DFT results

## rutile cell of 8 TiO2 formula units with 2 Ti replaced with Ga and 1 O atom removed, lowest-energy configuration found, (101) film coherently strained to IrO2, space group P1, ideal rutile axes
DFT-PBEsol results
remark: not checked against measurements; for one orientation of the dopants
lattice constant a: 4.629 Å
lattice constant b: 4.475 Å
lattice constant c: 2.982 Å
volume per formula unit: 30.86 Å³
largest deviation of a cell angle from 90°: 1.8 degrees

## polar o-ZrO2 with 3.12% of the cations replaced by Mg and 1.56% of the O sites left vacant as compensation, zero stress, one Zr31MgO63 special quasirandom structure (SQS)
hybrid DFT (HSE06) results
remark: not checked against measurements
lattice constant a: 5.260 Å
lattice constant b: 5.056 Å
lattice constant c: 5.093 Å

## SrTiO3 in its perovskite form, (001) film clamped to the lattice of SrRuO3, space group Cc, pseudocubic axes a ≤ b
DFT-PBEsol results
remark: not checked against measurements; its symmetry isn't settled
lattice constant a: 3.900 Å
lattice constant b: 3.900 Å
lattice constant c: 3.883 Å
volume per formula unit: 59.06 Å³
mean bond angle at the anions that join octahedra: 170.3 degrees

## perovskite SrTiO3 with 1 Al_Ti and 1 Ta_Ti substitutions in 8 formula units, min-energy config. found, stress = 0, SG Pm, axes apc ≤ bpc ≤ cpc
DFT-PBEsol results
remark: not checked against measurements
lattice constant a: 3.883 Å
lattice constant b: 3.884 Å
lattice constant c: 3.904 Å
volume per formula unit: 58.88 Å³
mean bond angle at the anions that join octahedra: 171.8 degrees

## wurtzite AlN with Ge on 12.5% of the cation sites and compensating vacancies on 4.17% of the cation sites, stress-free, one quasi-random Al40Ge6N48 cell
DFT (LDA) results
remark: not checked against measurements
lattice constant a: 3.097 Å
lattice constant c: 4.959 Å

## Zn and Sn co-doped wurtzite GaN (4.17% and 4.17% of cation sites, respectively), zero stress, one Ga44Zn2Sn2N48 special quasirandom structure (SQS)
DFT-PBEsol results
remark: not checked against measurements
lattice constant a: 3.198 Å
lattice constant c: 5.209 Å

## wurtzite ZnO with Na on 4.17% of the cation sites and Y on 4.17% of the cation sites, stress-free, one quasi-random Zn44Na2Y2O48 cell
DFT (LDA) results
remark: not checked against measurements
lattice constant a: 3.227 Å
lattice constant c: 5.156 Å

## polar o-ZrO2 with 6.25% of the cations replaced by Gd and 1.56% of the O sites left vacant as compensation, (001) thin film under +3% biaxial strain, one quasirandom Zr30Gd2O63 supercell
DFT (r2SCAN) results
remark: not checked against measurements
lattice constant a: 5.451 Å
lattice constant b: 5.252 Å
lattice constant c: 5.057 Å

## SrTiO3 in its perovskite form, (111) film at +1% biaxial strain, space group Cc, pseudocubic axes a ≤ b ≤ c
r2SCAN+rVV10 results
remark: not checked against measurements
lattice constant a: 3.915 Å
lattice constant b: 3.916 Å
lattice constant c: 3.917 Å
volume per formula unit: 60.05 Å³
mean bond angle at the anions that join octahedra: 173.0 degrees
largest deviation of a cell angle from 90°: 0.6 degrees

## Y-Mg-Pd compound YMgPd in P-62m, No. 189
DFT (r2SCAN) results
lattice constant a: 7.456 Å
lattice constant c: 4.047 Å

## anatase TiO2/HfO2 (001) superlattice, 1 and 1 cation planes in turn, stress-free, space group C2, the ideal anatase cell's axes a ≤ b
DFT (LDA) results
remark: not checked against measurements
lattice constant a: 3.866 Å
lattice constant b: 3.866 Å
lattice constant c: 9.951 Å
volume per formula unit: 37.17 Å³
largest deviation of a cell angle from 90°: 0.5 degrees

## zinc blende Al0.75Sc0.25N with O on 6.25% of the anion sites and compensating vacancies on 2.08% of the cation sites, stress-free, one quasi-random Al35Sc12N45O3 cell
r2SCAN+rVV10 results
remark: not checked against measurements
lattice constant a: 4.488 Å

## B11 AgZr
RPBE results
lattice constant a: 3.524 Å
lattice constant c: 6.722 Å
experiment: a = 3.468, c = 6.603 Å (diffraction)

## yttrium germanide YGe3 in Cmcm, No. 63, c < a < b setting
DFT (r2SCAN) results
lattice constant a: 4.016 Å
lattice constant b: 21.108 Å
lattice constant c: 3.901 Å

## rutile cell of 8 TiO2 formula units with 2 Ti replaced with Al and 1 O atom removed, epitaxial (101) film at a biaxial strain of -1%, most stable of the arrangements tested, P1 structure, in the ideal rutile frame
DFT-PBEsol results
remark: not checked against measurements
lattice constant a: 4.524 Å
lattice constant b: 4.503 Å
lattice constant c: 2.956 Å
volume per formula unit: 30.09 Å³
largest deviation of a cell angle from 90°: 1.9 degrees

## polar orthorhombic (Pca21) HfO2 with La on 6.25% of the cation sites and compensating vacancies on 1.56% of the O sites, (111) film at -2% biaxial strain, one quasi-random Hf30La2O63 cell
r2SCAN+rVV10 results
remark: not checked against measurements
lattice constant a: 5.216 Å
lattice constant b: 5.009 Å
lattice constant c: 5.068 Å